Simulation summary

According to PET-OMAD-S (machine-learned potential), Ba2ZrTiO6 (P4mm) (started as P4mm) has a cell volume per atom of 14 Å³/atom. At the DFT (r2SCAN) level, AsGa shows a cell volume per atom of 23 Å³/atom. Measurements on AsGa (F-43m) find a volume of 22.59 Å³/atom (diffraction).